| Formula | Space group | Case | Functional | Remark | Result | experiment |
|---|---|---|---|---|---|---|
| Ni3CuAl6 | #156 | - | EAM (force field) | - | lowest q = 0 optical phonon frequency ν_opt (minus sign if imaginary) 49.42 1/cm | - |
| AgCa2AlTe4 | I-42m | - | vdW-DF-cx | - | electron effective mass m* 0.20 mₑ | - |
| Ga2B4N5Sb | P3m1 | - | RPA@r2SCAN | - | E_form 0.25 eV/atom | - |
| Sc2PtCu2 | #139 | - | vdW-DF-cx | - | average DOS within approximately ±0.2 eV of the Fermi level 0.389 states/eV per atom | - |
| CsPbGeO3F | #187 | - | r2SCAN-L | - | harmonic mean of the directional hole effective masses 1.135 mₑ | - |
| Sc4In3N7 | #139 | at 3 GPa | mBEEF | - | atomic volume 11.9 Å³ per atom | - |
| Sc4Mn2Fe2Si3Ge | Pm | -3% biaxial strain in the (010) plane | DFT (r2SCAN) | - | a-axis length 6.477 Å; unit cell dimension b 3.921 Å; c 7.444 Å; ρ 4.904 g/cm^3; average nearest-neighbor distance 2.546 Å; shortest bond length from Ge to its first coordination sphere 2.505 Å | - |
| body-centered cubic V | - | +2% biaxial strain in the (111) plane, other dimensions held | AM05 | - | calculated energy gap 0.00 eV | unstrained V (Im-3m): band gap = 0 eV (a metal, no gap) |
| Sn5CdTe6 | #12 | - | SG4 | - | atomic volume 30.0 Å³ per atom | - |
| C22Cl14 | #12 | - | rVV10 | - | electron effective mass m* 1.20 mₑ | - |
| Sr2PtIn3Ga4 | #115 | - | WC | - | atomic volume 22.9 Å³ per atom | - |
| HfZrSTeSe2 | #6 | - | r2SCAN+D3(BJ) | - | shortest bond length from Te to its first coordination sphere 2.888 Å; maximum distance from Te to its first-shell neighbors 2.902 Å | - |
| Al5N2Sb3 | Cm | - | PET-MAD-S 1.6 (machine-learned potential) | - | E_form -0.40 eV/atom | - |
| Ca3In2O6 | #139 | - | LAK | doubtful: it includes the strain energy of another functional's geometry | E_form -2.45 eV/atom | - |
| Pb5CdSeTe5 | P3m1 | -2.4% biaxial strain in the (0001) plane, other dimensions held | hybrid DFT (HSE06) | - | electron effective mass m* 0.20 mₑ | - |
| Ru3PtNiAl5 | #99 | +1.5% shear strain between [001] and [100] | optPBE-vdW | - | calculated energy gap 0.00 eV | - |
| Zn3P2O8 | #2 | - | DFT (r2SCAN) | - | bulk modulus K 87 GPa | - |
| Fe-langasite Sr3Fe3Si2NbO14 | - | spins 120° order | DFT (PBEsol) | - | magnetization M 0.00 μB/atom | - |
| Bi2O2Te | I4/mmm | - | hybrid DFT (HSE06) | - | calculated smallest valence-to-conduction band gap at the same k-point 1.722 eV | - |
| Pd5PbSb | P4/mmm | - | PET-OMAD-S (machine-learned potential) | - | C44 56.31 GPa; Hill-averaged Poisson ratio 0.371; longitudinal acoustic velocity (polycrystalline average) 4.068 km s⁻¹; speed of sound (shear waves, polycrystal) 1.844 km s⁻¹; θD^el 238.6 K | - |
| HfRuGa2 | #63 | on the lattice of HfCoGa2 | r2SCAN+rVV10 | - | average DOS within approximately ±0.2 eV of the Fermi level 0.675 states/eV per atom | - |
| C6H6In2Cl2Se4 | #2 | at 1 GPa | r2SCAN+D4 | - | calculated smallest valence-to-conduction band gap at the same k-point 3.396 eV | - |
| Ti4MnAg3 | P4/mmm | - | hybrid DFT (HSE06) | doubtful: it includes the strain energy of another functional's geometry | E_form 0.15 eV/atom | - |
| InSb | Cmcm | at 4 GPa | BEEF-vdW | - | average DOS within approximately ±0.4 eV of the Fermi level 0.357 states/eV per atom | - |